Simulation summary

infinite-layer CaCuO$_2$, uniaxial strain ∥ [110]: +1.5%, transverse dimensions constant
functional: r²SCAN
average nearest-neighbor distance ⟨d$_{NN}$⟩: 2.072 angstrom
shortest O–neighbor distance in the first coordination shell: 1.931 angstrom
longest O–neighbour distance in the first coordination sphere: 1.931 angstrom

W2SnS3Se3 (Cm), +1.6% biaxial strain in the (001) plane, other dimensions held
functional: HSE06+D3(BJ)
calculated band gap: 0.83 eV

ordered In$_{0.25}$Al$_{0.75}$Sb (P3m1, No. 156), +1% isotropic strain within the (11$\bar{2}$0) plane
functional: HSE
(11$\bar{2}$0) out-of-plane strain: -0.598 %

MoVN (P3m1, No. 156)
functional: GGA-PBEsol
300 K lattice-scattering resistivity in the basal plane: 21.37 μΩ cm
ρ$_c$ (phonon-limited, 300 K): 15.55 μΩ cm
EPC constant λ: 0.711
electronic mean free path ℓ at 300 K: 3.545 nm

ordered Hg$_{0.6}$Cd$_{0.4}$Se (R3m, No. 160), cell parameters taken from Hg$_3$Zn$_2$Se$_5$
functional: r²SCAN
calculated band gap: 0.00 eV

Y$_2$ScNiCu$_2$Al$_3$ (Amm2, No. 38)
functional: HSE
E$_f$: -0.55 eV atom⁻¹

MgCd3Se3Te (P3m1)
functional: MACE-MPA-0 (machine-learned potential)
shear modulus (VRH average): 14.01 GPa
VRH-averaged elastic modulus E: 37.51 GPa
second-order elastic constant C$_{11}$: 58.65 GPa
second-order elastic constant C$_{12}$: 32.20 GPa
second-order elastic constant C$_{13}$: 25.49 GPa
second-order elastic constant C$_{33}$: 65.46 GPa

rock-salt PbSe (Fm-3m)
functional: rVV10
volume per atom: 30.6 Å³ per atom
experimental value: volume 28.45 Å³/atom (120 K, diffraction)

BaCuZnIn (R3m)
functional: PET-OMAD-S (machine-learned potential)
K$_0$: 43 GPa

Ta2Pb (Cmcm)
functional: HSE
remark: without LO-TO splitting
highest phonon wavenumber at q = 0 (without LO–TO splitting): 172 cm-1

Mg2SnGeP4 (I-4)
functional: SOGGA11
harmonic mean of the directional hole effective masses: 0.279 mₑ

Fr2K2Br3Cl (Pm)
functional: r²SCAN
volume per atom: 42.1 Å³ per atom